Simulation summary

Crystal & Symmetry & System & experiment & Functional & Remark & Result \\
\hline
ReWSe4 & - & freestanding sheet, +2.4% biaxial strain in its plane & - & PET-OMAD-S (machine-learned potential) & - & energy relative to the unstrained cell 15.56 meV/atom; mean in-plane stress, positive in tension 3.138 N/m \\
NbTa3N4 & C2/c & - & - & LDA & - & density of states within about 0.4 eV of the Fermi level 0.173 states/eV per atom \\
kutnahorite (MnCaC2O6) & - & - & - & B3LYP & - & theoretical band gap 5.3 eV \\
orthorhombic CuSe2 & - & - & volume 20.40 Å³/atom (diffraction) & PET-OMat-S (machine-learned potential) & - & volume 20 Å³ per atom \\
Na2HCl & R-3m & -2.4% biaxial strain in the (0001) plane, other dimensions held & - & GGA-PBE & - & theoretical smallest direct gap 4.298 eV \\
AlYO3 & C2/m & - & - & GGA-PBE & - & mean distance from the Y site to its 6 nearest neighbours 2.281 Å \\
Hg5CdS6 & Pm & - & - & HSE & - & theoretical smallest direct gap 0.592 eV \\
Ga3Zn3Pt4 & P2/m & +0.8% biaxial strain in the (001) plane & - & GGA-PBE & - & density of states within about 0.2 eV of the Fermi level 0.372 states/eV per atom; energy relative to the unstrained cell 1.188 meV/atom; mean in-plane stress, positive in tension 1.498 GPa \\
Nb2Ta2TiHfC6 & P3m1 & - & - & r2SCAN+SOC & - & density of states within about 0.4 eV of the Fermi level 0.288 states/eV per atom \\
InAl2N3 & P3m1 & - & - & HSE06@PBE & - & theoretical band gap 2.4 eV \\
Tl2OsBr6 & Fm-3m & - & - & LDA & - & volume 27 Å³ per atom \\
Al2Sc2YN5 & R-3m & - & - & HSE & - & theoretical smallest direct gap 2.553 eV \\
BaMg2FeCu8 & P63/mmc & - & - & GGA-PBE & - & lattice constant a 5.202 Å; lattice constant c 16.22 Å \\
ZrSi2C2Sn & P3m1 & on the lattice of GeSi2C2Sn & - & GGA-PBEsol & - & mean distance to the nearest neighbour 1.964 Å; mean distance from the Zr site to its 3 nearest neighbours 2.557 Å \\
Sn3CO8 & C2 & - & - & r²SCAN & - & volume 12 Å³ per atom \\
monoclinic TiO & - & - & formation enthalpy -542.7 kJ/mol (monoclinic, 298 K) & GGA-PBEsol & - & formation energy -2.7 eV per atom \\
Na4TeO5 & P-1 & -2.4% biaxial strain in the (100) plane & unstrained Na4TeO5 (P-1): volume 11.88 Å³/atom (diffraction) & PET-OMat-S+D3(BJ) (machine-learned potential) & - & volume 12 Å³ per atom \\
Ge3Si2C & Cm & +1.5% shear strain between [001] and [010] & - & r²SCAN & - & theoretical band gap 0.0 eV \\
Ge2SiP3 & - & freestanding sheet, +1.5% biaxial strain in its plane & - & GGA-PBE & - & electron affinity 4.1 eV \\
SnAu3 & P-6m2 & at 2.5 GPa & - & LAK & - & density of states within about 0.2 eV of the Fermi level 0.293 states/eV per atom; mean Fermi velocity 12.19 10⁵ m/s \\
SnGeSSe & - & freestanding sheet, +2% uniaxial strain along a shortest lattice vector, other dimensions held & - & PET-OMat-S (machine-learned potential) & - & energy relative to the unstrained cell 1.963 meV/atom; uniaxial stress, positive in tension 1.398 N/m \\
nitratine (NaNO3) & R-3c & -0.75% biaxial strain in the (0001) plane & - & GGA-PBEsol & - & strain normal to the (0001) plane 0.912 % \\
MoWSeS2Te & - & freestanding sheet, +0.8% uniaxial strain along a shortest lattice vector & - & GGA-PBE & doubtful & ionization energy 5.8 eV \\
Ge & Ia-3 & -1% biaxial strain in the (111) plane & unstrained Ge (Fd-3m): volume 22.64 Å³/atom (298 K, diffraction) & GGA-PBEsol & - & volume 21 Å³ per atom \\
HfZr2CN2 & C2/c & - & - & LDA & doubtful: it includes the strain energy of another functional's geometry & formation energy -2.0 eV per atom \\
Sn6Mn6Mg & P6/mmm & +2% biaxial strain in the (0001) plane & unstrained Sn6Mn6Mg (P6/mmm): a = 5.517, c = 9.032 Å (powder, X-ray diffraction) & GGA-PBEsol & - & lattice constant a 5.470 Å; lattice constant c 8.707 Å; density 7.848 g/cm³; mean distance to the nearest neighbour 2.716 Å; shortest distance from Mn to its first shell of neighbours 2.683 Å; longest distance from Mn to its first shell of neighbours 2.813 Å \\
IrNi2Si6 & Immm & - & - & PBEsol+SOC & - & theoretical band gap 0.0 eV \\
Ni3Co5Fe8 & P2/m & - & - & GGA-PBE & - & theoretical band gap 0.0 eV \\
MoNbO5 & Amm2 & - & - & GGA-PBEsol & doubtful: it includes the strain energy of another functional's geometry & formation energy -2.4 eV per atom \\
SrNi2Ag3 & P6/mmm & -0.5% biaxial strain in the (0001) plane & - & GGA-PBEsol & doubtful & density of states within about 0.2 eV of the Fermi level 0.548 states/eV per atom \\
GeS & - & freestanding sheet, +3% biaxial strain in its plane & - & HSE06@PBE & - & theoretical smallest direct gap 2.807 eV \\
ZnCd5O6 & Amm2 & - & - & r²SCAN & - & density 6.834 g/cm³; mean distance to the nearest neighbour 2.157 Å; lattice constant a 4.708 Å; lattice constant b 3.749 Å; lattice constant c 19.92 Å; mean distance from the Cd site to its 5 nearest neighbours 2.273 Å \\